* TaRh7 [Fm-3m, cubic], Ir incorporated on the Rh sublattice (Ir_Rh) (next to 12 Rh), 1 in 28: DFT (r2SCAN) density of states within about 0.4 eV of the Fermi level 0.977 states/eV per atom
* RbMnVBr6 [P312, trigonal]: DFT (PBEsol) bulk modulus 16 GPa
* Sc4CTeS [Imma, orthorhombic]: MACE-MPA-0 (machine-learned potential) bulk modulus 47 GPa
* InGa2AlSe6 [C2/c, monoclinic], (001) surface plane, 13.0 Å film: DFT (r2SCAN) surface energy 0.29 J/m2
* Pt3Ag [I4/mmm, tetragonal], Cd incorporated on the Ag sublattice (Cd_Ag), 1 in 8: hybrid DFT (HSE06) density of states within about 0.4 eV of the Fermi level 0.780 states/eV per atom
* GdHg, (110) film, about 13 Å thick, with La for the outermost Gd: hybrid DFT (HSE06) work function 3.03 eV
* La2Sb [Pnma, orthorhombic], (001) surface plane, 10.5 Å film: hybrid DFT (HSE06) computed band gap 0.00 eV [experiment: bulk La2Sb (I4/mmm): band gap = 0 eV (a metal, no gap)]
* Rh3Pd [I4/mmm, tetragonal], neutral Rh vacancy defect (Vac_Rh) (site 2 of 2), 32-atom cell: DFT (r2SCAN) density of states within about 0.4 eV of the Fermi level 1.474 states/eV per atom